Calculated properties

C54 titanium digermanide, +0.5% biaxial strain in the (010) plane; PET-OMAD-S (machine-learned potential); energy relative to the unstrained cell: 0.788 meV/atom; mean in-plane stress, positive in tension: 1.612 GPa
LaAg<sub>4</sub>Al<sub>2</sub> (I4/mmm); MACE-MPA-0 (machine-learned potential); formation energy: -0.26 eV/atom
L12 TiCo<sub>3</sub> (Pm-3m), +1.5% biaxial strain in the (110) plane; MVS (remark: doubtful); density of states within about 0.2 eV of the Fermi level: 0.952 states/eV per atom; mean Fermi velocity: 2.495 10⁵ m/s; spin polarisation near the Fermi level: -91.95 %; largest spin moment on one atom: 1.304 μB
Mn2Ag2AsS6 (C2/c); r2SCAN (remark: doubtful: the cells may differ in a second way, such as a distortion that only some of them made, so their differences needn't come from the stated change); largest spin moment on one atom: 3.635 μB
InAl<sub>2</sub>N<sub>2</sub>Sb (Cm); mBEEF; calculated band gap: 0.00 eV
UCoP<sub>2</sub> (P4/nmm), +1% uniaxial strain along [001]; PBEsol; volume: 15.1 Å³/atom
Mn<sub>5</sub>In (Cmmm), -1% uniaxial strain along [010]; r2SCAN (remark: doubtful: it relaxed to a cell whose proportions differ from the given one's by over 8%); volume: 16.1 Å³/atom
WTi<sub>2</sub>Al<sub>3</sub> (Amm2), +2.4% uniaxial strain along [001]; PET-OMat-S (machine-learned potential); volume: 16.0 Å³/atom
TiW2Mo4Al (R-3m), R-3m order with 50% unlike pairs; optB88-vdW (remark: doubtful: it includes the strain energy of another functional's geometry); energy relative to the R-3m order with 100% unlike pairs: 28.84 meV/atom
CeFeGe<sub>2</sub> (Cmcm); HSE12s (remark: doubtful: it relaxed to a cell whose proportions differ from the given one's by over 8%); density of states within about 0.2 eV of the Fermi level: 0.411 states/eV per atom
C<sub>4</sub>H<sub>6</sub>Cl<sub>10</sub>Si<sub>4</sub> (P-1); HLE17 (remark: doubtful); mean electron effective mass: 2.08 m_e
LiTiRhSn (F-43m); r2SCAN; formation energy: -0.72 eV/atom
Mg<sub>2</sub>SnZnSe<sub>4</sub> (C2/m); r2SCAN; calculated band gap: 0.20 eV
HfNi2Al5 (I4/mmm); vdW-DF3-opt1; volume: 14.4 Å³/atom
HgZn<sub>5</sub>Se<sub>2</sub>Te<sub>4</sub> (P3m1); PET-MAD-S 1.6 (machine-learned potential); lowest optical phonon at the zone centre (negative if imaginary): 22.14 cm⁻¹
ordered Be<sub>2</sub>Hf<sub>0.25</sub>Ti<sub>0.75</sub> (Fmmm), on the lattice of Be8HfZr3; r2SCAN; density of states within about 0.4 eV of the Fermi level: 0.655 states/eV per atom
ordered Mg<sub>0.5</sub>Zn<sub>0.5</sub>ZrP<sub>2</sub>O<sub>8</sub> (C2/m); r2SCAN; calculated band gap: 4.10 eV
Y<sub>2</sub>AuMg (Fm-3m); PBEsol; lowest optical phonon at the zone centre (negative if imaginary): 53.57 cm⁻¹
Cs<sub>3</sub>BiO<sub>4</sub> (Imm2); BEEF-vdW; formation energy: -1.33 eV/atom
SiSn (F-43m), +0.75% biaxial strain in the (111) plane; LDA; calculated band gap: 0.19 eV
ordered Ga<sub>0.2</sub>Al<sub>0.8</sub>P<sub>0.8</sub>As<sub>0.2</sub> (R3m); PET-OMAD-S (machine-learned potential); lowest optical phonon at the zone centre (negative if imaginary): 52.91 cm⁻¹
Mo<sub>4</sub>Ir<sub>2</sub>PtAg (Pmm2), +2.25% biaxial strain in the (001) plane, other dimensions held; PBEsol; calculated band gap: 0.00 eV
nitrogen (N) (R-3c); MGGAC; calculated smallest direct gap: 8.268 eV; vs measured: N2 (Pa-3): optical gap = 8.5 eV (film, 6 K, VUV absorption)
Ti<sub>5</sub>W<sub>3</sub>CN<sub>3</sub> (Imm2); SevenNet-l3i5 (machine-learned potential); volume: 12.4 Å³/atom
BaRh<sub>3</sub>Sn<sub>2</sub> (P6/mmm), -1% biaxial strain in the (11-20) plane; r2SCAN; volume: 20.9 Å³/atom
Y<sub>4</sub>CGe<sub>2</sub> (I4/mmm); r2SCAN; formation energy: -0.84 eV/atom
Ni7Ga (I4/mmm); MACE-MPA-0 (machine-learned potential); elastic constant C44: 115.3 GPa; Poisson's ratio (Hill average): 0.314; longitudinal speed of sound in a polycrystal: 5.756 km/s; transverse speed of sound in a polycrystal: 2.999 km/s; elastic Debye temperature: 446.7 K
MoAsP (P2/c), on the lattice of NbAsP; r2SCAN; mean distance to the nearest neighbour: 2.529 Å; mean distance from the Mo site to its 8 nearest neighbours: 2.644 Å
Ga2AlB2As5 (Cm), Cm order with 50% unlike pairs; r2SCAN; energy relative to the Cm order with 42% unlike pairs: 0.091 meV/atom
Hf4CoNi3Ge4 (I-42m), +2% biaxial strain in the (001) plane, other dimensions held; GAM; density of states within about 0.4 eV of the Fermi level: 0.652 states/eV per atom
HgGeO₃ (R3̄c, no. 167); MN12-SX; calculated band gap: 1.51 eV
Al<sub>6</sub>BAs<sub>7</sub> (R3m); MS2; calculated band gap: 0.88 eV